Calculated properties

Task: estimate the r²SCAN result for Li2O (space group Pn-3m).
Answer: calculated lowest direct bandgap 3.793 eV

Task: estimate the HSE06@PBE result for W2Mo2Se7Te (space group Pm) ((100) plane strained biaxially by +1.5%).
Answer: calculated lowest direct bandgap 1.716 eV

Q: What does HSE06+D3(BJ) give for LiBiGe2O6 (space group P4/mmm) (at 6 GPa)?
A: The calculated lowest direct bandgap is 3.869 eV.

Q: What does PBE0@PBE give for an atomically thin sheet of Bi3SbSe6 (in-plane uniaxial ε = -1%, ⊥ shortest lattice translation)?
A: The calculated lowest direct bandgap is 2.142 eV.

Q: What does HSE give for LaYAl2O6 (space group R32) (-2.4% [0001] uniaxial strain)?
A: The calculated lowest direct bandgap is 6.211 eV.

Q: What does GFN1-xTB (tight binding) give for W3MoSSe7 (space group P3m1) ((0001) plane strained biaxially by -1%) (remark: doubtful: it relaxed to a cell whose proportions differ from the given one's by over 8%)?
A: The calculated lowest direct bandgap is 1.673 eV.

Q: What does PBE0@PBE give for GeSi2N4 (space group Pm) (+2.4% biaxial (100) strain at constant perpendicular cell length)?
A: The calculated lowest direct bandgap is 5.392 eV.

Q: What does GLLB-SC give for In2GaP3 (space group P3m1) ((0001) plane strained biaxially by +0.5%)?
A: The calculated lowest direct bandgap is 1.279 eV.

Q: What does DFT-LDA give for ordered Sc0.75Ga0.25N (space group R-3m) (using the Sc3InN4 cell parameters)?
A: The calculated lowest direct bandgap is 1.475 eV.

Q: What does GGA-PBEsol give for fluorite-type MgF2 (space group Fm-3m)?
A: The calculated lowest direct bandgap is 6.975 eV.
As measured, MgF2 (P42/mnm) has a band gap of 12.4 eV (reflectance).

Task: estimate the HSE result for cubic ScN ((001) plane strained biaxially by +1%).
Answer: calculated lowest direct bandgap 2.008 eV
When unstrained ScN (rock-salt, Fm-3m) is measured, the smallest direct gap is 2.1 eV.

Task: estimate the SCAN result for Na2LiS3 (space group Amm2) (at 4.5 gigapascals).
Answer: calculated lowest direct bandgap 1.931 eV

Q: What does GFN1-xTB (tight binding) give for W3MoS5Se3 (space group Cm)?
A: The calculated lowest direct bandgap is 1.474 eV.

Task: estimate the PBE0 result for rock-salt BaO.
Answer: calculated lowest direct bandgap 4.154 eV
As measured, it has a smallest direct gap of 3.98 eV (NaCl type, single crystal, 2 K, direct gap at X point).

Q: What does r2SCAN0 give for Al2InGaO6 (space group P-6m2) (on the lattice of Sc2InGaO6)?
A: The calculated lowest direct bandgap is 4.223 eV.

Q: What does r2SCAN+rVV10 give for CoCl3 (space group P3_212)?
A: The calculated lowest direct bandgap is 1.702 eV.

Task: estimate the HSE06@PBE result for La2YTaO7 (space group Cmmm) (at 7.5 gigapascals).
Answer: calculated lowest direct bandgap 4.707 eV

Task: estimate the PBEsol+D3(BJ) result for KGeI3 (space group Pm-3m).
Answer: calculated lowest direct bandgap 0.359 eV

Task: estimate the RPBE result for GeSi3O8 (space group C2) (+1% biaxial strain in the (001) plane).
Answer: calculated lowest direct bandgap 4.839 eV

Task: estimate the HSE06@PBE result for CsBiF4 (space group R-3m) (+0.75% [0001]/[1-100] shear strain).
Answer: calculated lowest direct bandgap 6.082 eV

Task: estimate the GW (G0W0 from PBEsol) result for In2AlP3 (space group P3m1).
Answer: calculated lowest direct bandgap 1.899 eV

Task: estimate the DFT-LDA result for Sc3GaO6 (space group R3) (at 5 gigapascals).
Answer: calculated lowest direct bandgap 4.203 eV

Q: What does r²SCAN give for CdZnSSe (space group P3m1) (-2.4% [0001] uniaxial strain)?
A: The calculated lowest direct bandgap is 1.251 eV.
Experimentally, Cd0.5Zn0.5S0.5Se0.5 (wurtzite, P63mc) has a band gap of 2.43 eV (film, 300 K, optical transmission).

Q: What does HSE06@PBE give for SnSi5C6 (space group P3m1)?
A: The calculated lowest direct bandgap is 3.360 eV.